Calculated properties

We ran PBEsol+D3 on NaCaP [F-43m] and found that its Voigt–Reuss–Hill shear modulus is 23.14 GPa, its isotropic Young's modulus in the Voigt–Reuss–Hill (VRH) scheme is 58.02 GPa, its single-crystal elastic constant C11 is 77.49 GPa, its single-crystal elastic constant C12 is 20.11 GPa and its single-crystal elastic constant C44 is 20.04 GPa.

When Fe5Mn2Pt3 [#10] (at the lattice parameters of Mn2Fe5Ni3) is calculated with r2SCAN (remark: doubtful), the electronic DOS in a window of about ±0.2 eV centered on the Fermi energy is 0.623 states/eV per atom, the spin polarisation of the electronic states near the Fermi level is 10.65 % and the maximum atom-resolved spin moment is 2.757 Bohr magnetons.

We ran PBEsol+DMFT on BaFeO6Rh [#149] (at 1.5 gigapascals) and found that its largest screened d-shell local moment in the paramagnetic phase is 2.333 Bohr magnetons and its max. instantaneous d moment is 2.760 Bohr magnetons.

When Cu3Ge4O12Sr [#204] (at the lattice parameters of SrCu3Sn4O12) is calculated with PBEsol (remark: doubtful: two programs disagree under PBEsol), the longitudinal sound velocity v_l (polycrystalline) is 5.406 km s⁻¹, the v_t (polycrystal) is 2.976 km s⁻¹ and the Θ_D (elastic) is 438.2 K.

We ran PBEsol on barium cuprate (BaCuO2) [#65] (-0.8% axial strain in the [010] direction) and found that its atomic volume is 14.8 Å³/atom.

We ran LDA (VWN) on GeSeU [#139] and found that its magnetization M is 0.57 μ_B/atom.

When Ba2Cr2Cu2S5Te [#6] is calculated with HSE06, the E_form is -1.20 eV atom⁻¹.

We ran PBEsol on AlCuF6 [#143] and found that its magnetization M is 0.08 μ_B/atom.

When unstrained BaFeO3 (R3m) is measured, the volume is 13.08 Å³/atom (293 K, diffraction). When cubic BaFeO3 (-1.2% axial strain in the [001] direction) is calculated with PBEsol, the atomic volume is 11.8 Å³/atom.

We ran r2SCAN-L on TiCu4Cd [F-43m] and found that its electronic DOS in a window of about ±0.2 eV centered on the Fermi energy is 0.393 states/eV per atom.

We ran r2SCANh on Ba2TlSbO6 [Fm-3m] (-4.5% biaxial strain in the (001) plane, other dimensions held) and found that its calculated bandgap is 1.81 eV.

When Se8Te2Zr5 [#156] is calculated with LDA, the electronic DOS in a window of about ±0.4 eV centered on the Fermi energy is 0.229 states/eV per atom.